crystal; space group; system; theory; remark; result; lab value
ordered In0.75Al0.25P; I-42m; Ga substitutional on In (site 1 of 2), sublattice concentration 1/12; HSE06; -; "calculated widest gap near the Fermi level 2.082 eV; calculated gap between filled and empty levels 2.082 eV"; In0.75Al0.25P (alloy, P63mc): band gap 2.05 eV (nanostructure, 300 K, cathodoluminescence)
LaNb2Ni9; C2/m; neutral Ni monovacancy (10-fold site), 36 atoms/cell; PBEsol; -; density of states within about 0.4 eV of the Fermi level 1.119 states/eV per atom; -
Na4InBr5; -; (100) film, about 14 Å thick ({310} on the underlying cubic axes), with Ag for the outermost Na; HISS; -; calculated band gap 2.30 eV; -
(010)-oriented La6PS5 surface; C2/m; 12.4 Å thick; r2SCAN; -; work function 2.05 eV; -
niobium digermanide; P3_212; Au substitutional on Ge, sublattice concentration 1/18; HSE06; -; substitution energy 0.92 eV; -
SrBiSe2F; -; Si substitutional on Bi in a sheet, sublattice concentration 1/4; r2SCAN; doubtful: the cells may differ in a second way, such as a distortion that only some of them made, so their differences needn't come from the stated change; "lattice constant a 4.159 Å; height between the outermost atoms 11.51 Å; change in area per atom 1.274 %"; -
Zr2N2O; C2/m; -; HSE06; -; calculated smallest direct gap 3.115 eV; -
In3Al4P6As; Cm; neutral In vacancy (site 3 of 3), 42-atom cell; DD-r2SCANH; -; "calculated widest gap near the Fermi level 1.128 eV; largest spin moment on one atom 0.338 μB"; -